| Crystal | Symmetry | System | Method | Remark | Result | observed |
|---|---|---|---|---|---|---|
| Ga3AlS4Se2 | Cm, monoclinic | - | r2SCAN-L | - | calculated band gap 2.71 eV | - |
| (110)-oriented MoCaO4 surface | I41/amd, tetragonal | film 7.8 angstroms in thickness | PET-OMat-S (machine-learned potential) | - | surface energy σ 0.46 J/m2 | - |
| VGeSb | P4/nmm, tetragonal | - | r2SCAN+SOC | - | density of states within about 0.2 eV of the Fermi energy 0.271 states/eV per atom | - |
| Ir2W2PO9 | Pm | middle pair | DFT (PBEsol) | doubtful | pair association energy (negative favors association) -0.680 eV | - |
| TiZrSi | - | (001)-oriented film, ca. 7 Å thick, in the ordered crystal's own setting, outermost Zr sites occupied by Nb | hybrid DFT (HSE06) | - | density of states within about 0.2 eV of the Fermi energy 0.496 states/eV per atom | - |
| Si5Ge2Sn3 | Imm2 | S substituting for Ge (next to 4 Sn), 1 in 6 | HSE12s | - | calculated maximum gap around the Fermi energy 0.768 eV; calculated energy gap between occupied and unoccupied states 0.768 eV | - |
| AuRu2Sc3 | P4/mmm, tetragonal | - | r2SCAN+SOC | - | density of states within about 0.4 eV of the Fermi energy 0.390 states/eV per atom | - |
| InAsS3 | - | titanium substituting for arsenic in a sheet, substituted fraction x = 1/4 | DFT-LDA | - | cell spin magnetic moment 0.996 Bohr magnetons; maximum site-projected spin moment 0.520 Bohr magnetons | - |
| Cu4W | C2/m, monoclinic | - | DFT (r2SCAN) | - | density of states within about 0.4 eV of the Fermi energy 0.434 states/eV per atom | - |
| AgMnO4 | P21/c | (010) surface, 12.5 Å film | r2SCAN+rVV10 | - | IP 6.57 eV | - |
| Pt4Ru | I4/m, tetragonal | neutral vacancy on the platinum sublattice, supercell of 30 atoms | DFT (r2SCAN) | - | average displacement of first-nearest-neighbor atoms away from the defect site -0.060 angstrom; largest host-atom relaxation distance 0.115 angstrom | - |
| SnMn3 | Fm-3m, cubic | - | DFT-LDA | not the ground state | density of states within about 0.4 eV of the Fermi energy 1.434 states/eV per atom; spin polarization P close to the Fermi level -34.01 %; maximum site-projected spin moment 3.091 Bohr magnetons | SnMn3 (P63/mmc): ordered moment 3 μB (for Mn, by neutron diffraction) |
| Bi2La4AsN2 | C2/m, monoclinic | - | hybrid DFT (HSE06) | - | density of states within about 0.4 eV of the Fermi energy 0.252 states/eV per atom | - |
| Sc2AsSb | C2/m, monoclinic | - | DFT (r2SCAN) | - | density of states within about 0.4 eV of the Fermi energy 0.169 states/eV per atom | - |
| InNiLa | P31m, trigonal | zinc substituting for indium, substituted fraction x = 1/9 | r2SCAN+SOC | doubtful: it includes the strain energy of another functional's geometry | ΔE_sub 0.58 eV | - |
| (010)-oriented Ni2Ti2GeSi surface | Pmc21, orthorhombic | film 21.1 angstroms in thickness | vdW-DF-cx | doubtful: it includes the strain energy of another functional's geometry | surface energy σ 2.74 J/m2 | - |